DFT results

crystal  symmetry  system  theory  remark  result  experimental value
NbTaO₅  Pmc2₁  +1.5% equibiaxial strain in (010)  DFT (PBE)  doubtful  average electron effective mass 1.10 m₀  -
CuPt-ordered InP₀.₅As₀.₅  R3m  +3% equibiaxial strain in (101̄0)  PBEsol+D3(BJ)  -  elastic strain energy 15.51 meV atom⁻¹; average of the two in-plane principal stresses (tension taken as positive) 3.305 GPa  -
Au₂Ba₂CS  P6̄m2  lattice fixed to that of Ba₂Ag₂CS  r2SCAN meta-GGA  -  density of states N(E) averaged over approximately E_F ± 0.2 eV 0.171 states/eV per atom  -
ordered Si₀.₅Ge₀.₅  R3̄m  -  DFT (PBEsol)  -  orientationally averaged effective hole mass (harmonic average) 0.101 m₀  -
Al₂Mg₂Ca  Cm  -  DFT (PBE)  -  calculated density 1.935 g cm⁻³; average nearest-neighbor distance ⟨d_NN⟩ 2.844 Å; a-axis lattice constant 13.15 Å; unit cell dimension b 4.237 Å; lattice constant c 10.09 Å; ∠(a, c) of the conventional cell 119.4 °  -
alpha-CsPbI3  Pm-3m  -  DFT (PBEsol)  -  calculated E_g^dir 1.409 eV  -
Ti₂SrBaO₆  P4/mmm  -  DFT-LDA  -  calculated E_g^dir 1.906 eV  Ti2SrBaO6 (alloy, Pm-3m): smallest direct gap 3.96 eV (film, optical transmittance)
Ag₃SCl  R3  -  vdW-DF-cx  -  wavenumber of the lowest-lying optical phonon at the Brillouin zone centre (negative if imaginary) 59.24 cm-1  -
pyrochlore In₂Ge₂O₇  -  -0.5% equibiaxial strain in (110)  DFT (PBE)  -  volume 10.9 Å3/atom  unstrained In2Ge2O7 (C2/m): volume 12.54 Å³/atom (diffraction)
Al₂InP₃  P3m1  -  GW (G₀W₀@LDA)  -  calculated E_g^dir 2.698 eV  -
Ti₂Pb₃C₃Sn₂  P3m1  -  PET-OMat-S (machine-learned potential)  without LO-TO splitting  highest-frequency Γ mode without LO–TO splitting 602 cm-1  -
ordered Sn₀.₁₂₅Si₀.₃₇₅Ge₀.₅  Amm2  +1.2% shear, axes [100] and [001]  PET-OMat-S (machine-learned potential)  -  elastic strain energy 0.622 meV atom⁻¹; shear stress 0.665 GPa  -
Mg2Zn3O5  Imm2  -3% biaxial strain in the (010) plane  SevenNet-0 (machine-learned potential)  -  volume 12.0 Å3/atom  -
TiZrSeS₃O₂  -  two-dimensional crystal, biaxially strained in plane by +2%  DFT (PBEsol)  -  orientationally averaged effective hole mass (harmonic average) 0.344 m₀; elastic strain energy 5.874 meV atom⁻¹; mean in-plane stress (σ_xx + σ_yy)/2 (negative in compression) 2.384 N/m  -
ordered Ga₀.₇₅Al₀.₂₅P  Cm  (010) plane strained biaxially by +2%, remaining dimensions unchanged  PBEsol+D3(BJ)  -  calculated bandgap 1.43 eV  -
Ga₆Te₃Se₂S  -  two-dimensional crystal, uniaxial ε = +3% along the shortest lattice translation  r2SCAN meta-GGA  -  calculated E_g^dir 1.462 eV  -
ZrSi4GeN8  I-4  +1.6% biaxial strain in the (001) plane  DFT-LDA  -  average electron effective mass 0.54 m₀  -
LiAu2  P-3m1  -  DFT (PBEsol)  -  formation enthalpy -0.32 eV/atom  -
RuWO₄  Cmmm  -3% equibiaxial strain in (010)  DFT (PBE)  -  volume 10.6 Å3/atom  -
In₆N₅P  Cm  -  GFN1-xTB (tight binding)  -  Debye temperature (elastic) 256.7 K  -
CuHgSTe  P3m1  -  DFT-LDA  -  formation enthalpy -0.15 eV/atom  -
ordered PdSi₀.₂₅Ge₀.₇₅  I4mm  uniaxial [100] strain of -0.8%  DFT (PBE)  -  volume 15.7 Å3/atom  -
Al₄Ba  I4/mmm  +4.5% equibiaxial strain in (001)  PBE+D3  -  volume 24.6 Å3/atom  -
ordered Cd₀.₂₅Zn₀.₇₅S  Pm  -  PBE0  -  calculated E_g^dir 3.449 eV  Cd0.25Zn0.75S (alloy, P63mc): band gap 3.2 eV (film, optical absorption)